crystal	space group	case	functional	remark	result	expt.
NbWO4	P-3m1	-	SCAN	doubtful	D(E) averaged from about 0.4 eV below to about 0.4 eV above EF 0.311 states/eV per atom	-
C	Fd-3m	-	DFT-r2SCAN	-	hole effective mass (harmonic mean over directions) 0.323 m0	hole mass 1.1 m_e (diamond, 300 K)
HfTa3C2O2	P3m1, trigonal	-	r2SCAN+rVV10	-	D(E) averaged from about 0.2 eV below to about 0.2 eV above EF 0.372 states/eV per atom	-
IrNi3Si8	P4/mmm, tetragonal	-	GFN1-xTB (tight binding)	-	volume per atom 15.3 Å³ per atom	-
AuInCr4Se8	F-43m, cubic	-	MACE-MPA-0 (machine-learned potential)	-	ΔHf -0.49 eV atom⁻¹	-
Ge3SSe2	Immm	-	DFT-PBE	-	volume per atom 21.8 Å³ per atom	-
MoCrN	P4/nmm, tetragonal	-	DFT-PBE	-	D(E) averaged from about 0.2 eV below to about 0.2 eV above EF 0.560 states/eV per atom	-
Mn	Im-3m	at 3 GPa	SCAN	-	magnetization M 0.89 μB per atom	-
nickel monosilicide	Fm-3m, cubic	-	DFT-PBEsol	-	electronic density of states at the Fermi level N(EF) 0.594 states/eV per atom; average Fermi velocity 7.991 10⁵ m/s; relative energy E_rel (reference: Pnma structure) 553.0 meV atom⁻¹	-
Na4HgP2	R-3m, rhombohedral	-	DFT-PBEsol	doubtful	one-third of the trace of the high-frequency dielectric tensor 6.075; static refractive index n(0) averaged over directions 2.465	-
nickel	Fm-3m, cubic	-0.8% uniaxial strain along [001]	DFT-PBE	-	calculated energy band gap 0.00 eV	unstrained Ni (Fm-3m): band gap 0 eV (a metal, no gap)
ScGe2SbTe5	P3m1, trigonal	-	PET-MAD-S 1.6 (machine-learned potential)	doubtful: it includes the strain energy of another functional's geometry	ΔHf -0.44 eV atom⁻¹	-
HfGeTiO6	Imm2, orthorhombic	-	DFT-PBEsol	doubtful	hole effective mass (harmonic mean over directions) 0.952 m0	-
PbSnAs2	R3m	-0.8% biaxial strain in the (0001) plane	SevenNet-l3i5+D3(BJ) (machine-learned potential)	-	strain energy per atom 0.898 meV atom⁻¹; direction-averaged in-plane stress σip (positive for tension) -0.545 GPa	-
CaMg14Zr	P-6m2	-	PET-OMAD-S (machine-learned potential)	-	volume per atom 23.2 Å³ per atom	-
WReO6	P4/mmm	at 6 GPa	DFT-PBE	-	electronic density of states at the Fermi level N(EF) 0.168 states/eV per atom	-
YRu3Si2	P6/mmm, hexagonal	-1% biaxial strain in the (0001) plane	DFT-PBEsol	doubtful: the k-mesh, or the interpolation on it, may be too coarse	D(E) averaged from about 0.2 eV below to about 0.2 eV above EF 0.940 states/eV per atom	-
PdNi	P-6m2, hexagonal	-	DFT-PBEsol	-	longitudinal sound speed in the polycrystalline material 5.209 km/s; speed of sound (shear waves, polycrystal) 2.448 km/s; Debye temperature from elastic constants 351.1 K	-
TiYO3	P3m1	-	PET-OMat-S (machine-learned potential)	-	volume per atom 12.1 Å³ per atom	TiYO3 (Pnma): volume 11.47 Å³/atom (127 K, diffraction)
PtNi2GeSi2	Pmm2, orthorhombic	-	PET-OMat-S (machine-learned potential)	-	ΔHf -0.35 eV atom⁻¹	-
IrNiGeSi	Pmn21, orthorhombic	-	SevenNet-l3i5 (machine-learned potential)	without LO-TO splitting	top zone-centre optical mode 309 cm^-1	-
lead(II) selenide	Fm-3m, cubic	on the lattice of BaSe	DFT-PBE	-	longitudinal sound speed in the polycrystalline material 2.346 km/s; speed of sound (shear waves, polycrystal) 1.549 km/s; Debye temperature from elastic constants 151.2 K	unstrained PbSe (NaCl type, Fm-3m): longitudinal speed of sound 3220 m/s, transverse speed of sound 1760 m/s; unstrained PbSe (rock-salt, Fm-3m): Debye temperature 141 K
ordered Ta0.5Nb0.5Al3	P4/mmm, tetragonal	-1% biaxial strain in the (001) plane	DFT-PBEsol	-	volume per atom 15.4 Å³ per atom	-
cubic perovskite GeTiO3	-	-	HSEsol	-	calculated energy band gap 3.11 eV	-